Compound; Symmetry; System; Theory; Remark; Calculated electronic band gap [eV]; experiment
trigonal CdHgAsBr; P3m1, no. 156; lattice fixed to that of CdHgAsCl; PBE+D3(BJ); -; 0.00; -
hexagonal KCaCO3F; P-6m2, no. 187; (0001) in-plane biaxial strain of -2.4%; PBE+D3; -; 4.54; -
rhombohedral SbInNi2O6; R3, no. 146; +3% biaxial strain parallel to (0001), zero out-of-plane strain; DFT (PBEsol); doubtful: the gap is so narrow that the bands may be crossed or inverted; 0.07; -
tetragonal SiGeO4; P-421m, no. 113; -; DFT (PBEsol); -; 2.83; -
hexagonal InAlS3; P63/mmc, no. 194; +1% uniaxial strain parallel to [11-20]; GW (G0W0 from PBE); -; 2.16; -
rock-salt NaF; Fm-3m; -; GW (G0W0 from PBE); -; 10.91; band gap = 11.5 eV
tetragonal CdIn2Se4 (cadmium indium selenide); I-42m, no. 121; at 3 GPa; GLLB-SC; -; 1.57; CdIn2Se4 (α, P-42m) at ambient pressure: band gap = 1.55 eV (indirect, photoconductivity)
tetragonal HfZr2TiO8; I-4, no. 82; -; DFT (r2SCAN); -; 3.80; -
trigonal Sc2Ge2S5; P-3m1, no. 164; -; r²SCAN+rVV10; -; 1.08; -
tetragonal Cs2TiBrI5; I4mm, no. 107; -; HSEsol; -; 1.56; -
tetragonal LiGaSn2As4; I-4, no. 82; at 3 GPa; PBE0@PBE; -; 1.59; -
cubic perovskite silver tantalate; -; lattice fixed to that of KTaO3; HSE06@PBE; -; 3.27; -
trigonal In7GaTeSe7; P3m1, no. 156; -; DFT (r2SCAN); -; 0.59; -
trigonal Ge2SbInTe5; P3m1, no. 156; (0001) in-plane biaxial strain of +1.2%; DFT (PBEsol); -; 0.00; -
cubic Fe3Sn; Fm-3m, no. 225; -; DFT (PBE); -; 0.00; -
hexagonal HfC (hafnium carbide); P63mc, no. 186; -; HSE06@PBE; -; 1.56; -
trigonal ScGe2SbTe5; P3m1, no. 156; (0001) in-plane biaxial strain of -0.75%; rev-vdW-DF2; -; 0.41; -
orthorhombic FeCoPtNi; Pmmm, no. 47; +1.5% biaxial strain parallel to (001), zero out-of-plane strain; WC; -; 0.00; -
tetragonal Sr2HfZrO6; P4/mmm, no. 123; -; GW (G0W0 from PBE); -; 5.04; -
TiSTe; -; nanosheet, lattice fixed to that of HfSTe; DFT (PBE); -; 0.22; -
monoclinic Hf2S3O; P21, no. 4; (001) in-plane biaxial strain of +2.4%; HSE06@PBE; -; 2.23; -
tetragonal SrPbSn2O6; P4/mmm, no. 123; lattice fixed to that of CaPbSn2O6; DFT (PBE); -; 1.72; -
monoclinic Zn3STe2; Cm, no. 8; (010) in-plane biaxial strain of +3%; DFT (PBE); -; 0.34; -
hexagonal AlBN2; P-6m2, no. 187; -; DFT (LDA); -; 2.97; -
Zr2Ga3Al3; I-4m2; +0.8% biaxial strain in the (001) plane; DFT (r2SCAN); -; 0.00; -
monoclinic HfZr3Si4; Pm, no. 6; strained +2.4% in shear between [100] and [010]; optB88-vdW; -; 0.00; -
trigonal Sn3SeTe2; P-3m1, no. 164; (0001) in-plane biaxial strain of -2.25%; WC; -; 0.00; -
trigonal InAlN2; P3m1, no. 156; -; GW (G0W0 from PBE); -; 1.90; Al0.5In0.5N (alloy, wurtzite, P63mc): optical gap = 2.56 eV (film, sputtered on sapphire, degenerate n-type 10^20-10^21 cm-3, Burstein-Moss shifted)
monoclinic Sn3SiO8; C2/m, no. 12; (001) in-plane biaxial strain of +1%; DFT (PBEsol); -; 1.14; -
orthorhombic HgInGaTe4; Ama2, no. 40; -; DFT (PBEsol); -; 0.00; -
TeI2; P42/mnm; -; HSE06@PBE; -; 1.38; -
Ga5Al3Te8; P3m1; -; LDA+SOC; doubtful: the gap is so narrow that the bands may be crossed or inverted; 0.09; -